Simulation summary

GdNi in Cmcm, no. 63 was studied in rVV10, where its formation energy per atom equals -0.44 eV atom⁻¹. In experiments on GdNi (Cmcm), the formation enthalpy is -60 kJ/mol (by direct synthesis calorimetry).
Within r²SCAN, perovskite potassium magnesium fluoride is found to have a frequency of the highest optical mode at Γ with LO–TO splitting of 565 cm^-1.
HgSb4S8 in C2/c, no. 15 was studied in r2SCAN0, where its theoretical direct band gap equals 3.46 eV.
Within r²SCAN, kagome CsTi3Bi5 is found to have an average volume per atom of 31.6 Å³/atom.